LDA run on CaSiGe (R3m) finished: bulk modulus B0 = 64 GPa
r²SCAN run on tetragonal Ti3CrN4 (P4/mmm), P-for-N substitution (P_N) (next to 1 Cr and 5 Ti), 1-in-16 replacement finished: ΔE_sub = 4.29 eV
WC run on monoclinic ordered SrAl1.5In0.5S4 (Pm) (remark: doubtful: it includes the strain energy of another functional's geometry) finished: excess enthalpy over a mechanical mixture of Cccm SrIn2S4 and Cccm SrAl2S4 = 8.584 meV atom⁻¹
PW91 run on cubic europium(II) sulfide (EuS) (Fm-3m) finished: largest on-site spin moment = 6.723 Bohr magnetons
LDA run on orthorhombic ordered WGe0.75Si1.25 (Amm2), neutral W vacancy (V_W) (next to 6 Ge and 4 Si), supercell size: 24 atoms, reference: pure elements (remark: doubtful: it includes the strain energy of another functional's geometry) finished: defect formation energy = 2.68 eV
GGA-PBE run on rhombohedral VSiC2 (R3m), Fe-for-vanadium substitution (Fe_V), 1-in-7 replacement finished: density of electronic states g(E) within roughly 0.4 eV on either side of the Fermi level = 0.459 states/eV per atom, spin polarization near the Fermi level = -16.07 %, net spin magnetic moment per cell = 1.835 Bohr magnetons, largest on-site spin moment = 2.012 Bohr magnetons
SCAN run on wurtzite AlN (P63mc), (10-10) surface, 10.8 Å film (remark: doubtful: it includes the strain energy of another functional's geometry) finished: surface energy = 2.43 J/m2
GGA-PBE run on monoclinic HfVSe4 (P2/m), nanosheet, 1 monolayer finished: electron work function = 5.35 eV
optB88-vdW run on rhombohedral Sb2SeTe2 (R3m) finished: atomic volume = 32.2 Å^3/atom [measured: Sb2SeTe2 (R-3m): volume 30.32 Å³/atom (302 K, diffraction)]
MACE-MPA-0 (machine-learned potential) run on tetragonal Fe3Pt2Ni3 (P-4m2) finished: E_form = -0.15 eV/atom
r2SCAN+rVV10 run on tetragonal MnFeNi (110) (I4mm), slab thickness = 5.2 Å finished: density of electronic states g(E) within roughly 0.2 eV on either side of the Fermi level = 0.649 states/eV per atom, spin polarization near the Fermi level = -56.35 %, largest on-site spin moment = 3.984 Bohr magnetons
HSE run on cubic lead(II) fluoride (111), slab thickness = 10.4 Å finished: calculated band-gap energy = 5.61 eV [measured: bulk PbF2 (Fm-3m): band gap 5.84 eV (298 K, reflectance)]
PET-OMAD-S (machine-learned potential) run on Sn3Si5 (I-42m) finished: E_form = 0.28 eV/atom
LDA run on trigonal boron arsenide (BAs) (P3m1), nanosheet, 2 ML (remark: doubtful) finished: harmonic mean of the directional hole effective masses = 1.441 m0
GGA-PBE run on tetragonal TiVMnCo (P4mm) finished: bulk modulus B0 = 197 GPa
r²SCAN run on monoclinic ordered Hf0.5Ti0.5MoSi2 (100) (C2/m), slab thickness = 6.3 Å finished: mean nearest-neighbour distance = 2.443 Å, height difference between the highest and lowest nuclei in the film = 4.763 Å, minimum nearest-neighbour distance = 2.341 Å
TPSS run on LaBiAl2O6 (P4/mmm) (remark: doubtful: it includes the strain energy of another functional's geometry) finished: excess enthalpy over a mechanical mixture of Pm-3m LaAlO3 and Pm-3m BiAlO3 = -2.985 meV atom⁻¹
GGA-PBE run on Nb2C (P-3m1), (11-20) surface, 7.8 Å film finished: surface energy = 2.95 J/m2
GGA-PBEsol run on orthorhombic LaAsTe (Pnma), neutral As antisite on the Te site (As_Te), supercell size: 24 atoms, reference: pure elements finished: defect formation energy = 1.32 eV
GGA-PBE run on orthorhombic Nb2CN (Pmmn), neutral C interstitial (C_i), calculated in a cell of 32 atoms finished: density of electronic states g(E) within roughly 0.4 eV on either side of the Fermi level = 0.388 states/eV per atom
GGA-PBEsol run on cubic TiCo (Pm-3m) finished: atomic volume = 12.6 Å^3/atom
GGA-PBE run on Zr2OsCu (P4/mmm) finished: Debye temperature ΘD from the average sound velocity = 305.7 K
HSE06@PBE run on AlGa7C2O8 (P1) finished: calculated band-gap energy = 4.29 eV
GGA-PBEsol run on rhombohedral LiCoOSe (11-20) (R3m), slab thickness = 6.3 Å finished: surface energy = 0.79 J/m2
vdW-DF-C09 run on rutile hafnia (001), slab thickness = 6.4 Å (remark: doubtful: it includes the strain energy of another functional's geometry) finished: surface energy = 1.94 J/m2
MACE-MPA-0 (machine-learned potential) run on rhombohedral ZrVC2 (10-10) (R-3m), slab thickness = 5.4 Å finished: surface energy = 2.84 J/m2
LDA run on orthorhombic ZrMoS4 (Pmma) (remark: doubtful: it includes the strain energy of another functional's geometry) finished: E_form = -1.27 eV/atom
PET-OMAD-S (machine-learned potential) run on hexagonal ordered Na0.75Li0.25S (P-6m2) (remark: without LO-TO splitting) finished: highest phonon wavenumber at q = 0 (without LO–TO splitting) = 459 cm^-1
LAK run on orthorhombic boron nitride (BN) (Fmm2), nanosheet, 3 ML finished: IP = 5.95 eV
PBE+D3(BJ) run on orthorhombic Hg2SiO4 (Fddd), neutral O vacancy (V_O), calculated in a cell of 28 atoms finished: maximum host-atom displacement = 0.714 Å
r2SCAN+rVV10 run on rhombohedral niobium disulfide (NbS2) (R-3m), nanosheet, 2 ML finished: electron work function = 5.45 eV
revPBE run on Zr2Ti2Te7Se, sheet (remark: doubtful) finished: electron work function = 4.70 eV